DFT results

DFT-PBEsol run on B2 cobalt aluminide [No. 221] finished: electronic DOS in a window of about ±0.2 eV centered on the Fermi energy = 0.406 states/eV per atom, GH = 118.9 GPa, isotropic Young's modulus in the Voigt–Reuss–Hill (VRH) scheme = 296.3 GPa, single-crystal elastic constant C11 = 303.8 GPa, single-crystal elastic constant C12 = 139.6 GPa, single-crystal elastic constant C44 = 152.4 GPa; vs experiment: Young's modulus 294 GPa (B2)
DFT-PBEsol run on lead(II) oxide (PbO) [No. 194] (remark: doubtful) finished: volume per atom = 17.1 Å³/atom; vs experiment: PbO (P4/nmm): volume 19.63 Å³/atom (78 K, diffraction)
GFN1-xTB (tight binding) run on ZnCdPb6Se8 [No. 10], (001) plane strained biaxially by -1.5% finished: strain energy per atom = 2.629 meV/atom, mean in-plane normal stress in the tension-positive convention = -1.144 GPa
PET-OMat-S (machine-learned potential) run on alpha-Si3N4 [P31c] finished: lowest Γ-point phonon frequency excluding acoustic modes (imaginary reported as negative) = 147.5 cm⁻¹
bond-order (force field) run on Cd4SeTe3 [No. 8], Cm site ordering, fraction of unlike pairs = 46% finished: volume per atom = 32.3 Å³/atom
DFT-PBEsol run on ZrGa2PbO6 [No. 155] finished: ρ_calc = 7.871 g/cm³, mean nearest-neighbour distance = 2.021 Å, cell parameter a = 5.449 Å, c-axis length = 13.14 Å, mean bond length between the Pb site and its 3 nearest neighbours = 2.390 Å
DFT-PBEsol run on HfPbO2S [No. 123], at p = 10 GPa finished: volume per atom = 16.0 Å³/atom
PET-OMAD-S (machine-learned potential) run on ZnSiN2 [R3m], +1.6% biaxial strain in the (0001) plane finished: lowest Γ-point phonon frequency excluding acoustic modes (imaginary reported as negative) = 165.9 cm⁻¹
GFN1-xTB (tight binding) run on HfZr3S8 [I-42m], at 1 GPa finished: volume per atom = 20.7 Å³/atom
DFT-PBEsol run on CdSnSeTe [No. 160] finished: average vF = 4.640 10⁵ m/s
DFT (r2SCAN) run on GeHf5N8 [No. 6] finished: volume per atom = 15.3 Å³/atom
optB88-vdW run on SnCuAg2 [No. 6], (001) plane strained biaxially by +2.4% finished: electronic DOS in a window of about ±0.2 eV centered on the Fermi energy = 0.275 states/eV per atom
PET-OMat-S (machine-learned potential) run on Pt3Al [Pm-3m] finished: volume per atom = 15.0 Å³/atom
DFT-PBEsol run on tetranickel nitride (Ni4N) [No. 215], using the Mn4N cell parameters finished: electronic DOS in a window of about ±0.2 eV centered on the Fermi energy = 0.884 states/eV per atom
MACE-MPA-0 (machine-learned potential) run on magnesium silicon arsenide (MgSiAs2) [No. 166], (0001) plane strained biaxially by +2% finished: volume per atom = 19.2 Å³/atom
DFT-PBEsol run on cerium(III) vanadium(III) oxide (CeVO3) [No. 221] finished: electronic DOS in a window of about ±0.2 eV centered on the Fermi energy = 1.546 states/eV per atom, degree of spin polarisation around EF = 71.73 %
vdW-DF2 run on AlFeF5 [No. 71], +2.25% [010] uniaxial strain finished: maximum site-projected spin moment = 3.697 Bohr magnetons, strain energy per atom = 2.381 meV/atom, uniaxial stress (tension positive) = 2.673 GPa
DFT-PBEsol run on beryllium selenate (BeSeO4) [No. 82] finished: lowest Γ-point phonon frequency excluding acoustic modes (imaginary reported as negative) = 167.2 cm⁻¹, mean clamped-ion dielectric constant = 2.826, n_avg (long-wavelength limit, mean over directions) = 1.681, signed birefringence (nε − nω) = 0.030; vs experiment: BeSeO4 (phase not stated): refractive index 1.542 (at 589 nm, only one index listed)
MACE-MPA-0 (machine-learned potential) run on Mo3VN4 [No. 164] finished: formation energy per atom = -0.57 eV/atom
DFT (LDA) run on nickel diselenide (NiSe2) [No. 205], (111) plane strained biaxially by +1.5% finished: electronic DOS in a window of about ±0.4 eV centered on the Fermi energy = 0.615 states/eV per atom
MACE-MPA-0 (machine-learned potential) run on NbAlCd2S6 [No. 146], (11-20) plane strained biaxially by -0.75% finished: volume per atom = 21.1 Å³/atom
Stillinger-Weber (force field) run on Hg5CdTe6 [No. 157] finished: incompressibility = 42 GPa
DFT-PBEsol run on B20-type manganese monogermanide finished: degree of spin polarisation around EF = 1.97 %, maximum site-projected spin moment = 2.005 Bohr magnetons; vs experiment: ordered moment 1.81 μB (for Mn, in a model of a helix of constant moment, at 1.8 K, by neutron diffraction, on a powder)
DFT-PBEsol run on Y2CaSe4 [Fd-3m] (remark: without LO-TO splitting) finished: highest optical phonon frequency at Γ = 222 cm⁻¹
DFT-PBE run on DyTaO4 [P2/c] finished: magnetic moment per atom = 0.83 μ_B/atom
DFT-PBEsol run on Zn2SeTe [No. 3] finished: computed minimum vertical band gap = 0.433 eV; vs experiment: ZnSe0.5Te0.5 (alloy, F-43m): band gap 2.12 eV
WC run on InAlAsBi [No. 160] finished: lowest Γ-point phonon frequency excluding acoustic modes (imaginary reported as negative) = 35.87 cm⁻¹
DFT-PBEsol run on NbCu3Te2S2 [No. 35] finished: electron effective mass m* = 0.95 mₑ
revPBE run on PbGe3 [No. 160] finished: electronic DOS in a window of about ±0.2 eV centered on the Fermi energy = 0.136 states/eV per atom
revPBE run on IrNi2 [I4/mcm] finished: electronic DOS in a window of about ±0.4 eV centered on the Fermi energy = 1.653 states/eV per atom, degree of spin polarisation around EF = -19.97 %, maximum site-projected spin moment = 0.383 Bohr magnetons
PBE+U run on Mn2Ho3O7 [No. 63] finished: volume per atom = 12.7 Å³/atom
PET-OMat-S (machine-learned potential) run on MnCrTl2Cl6 [No. 123], -1% [100] uniaxial strain finished: strain energy per atom = 0.340 meV/atom, uniaxial stress (tension positive) = -0.435 GPa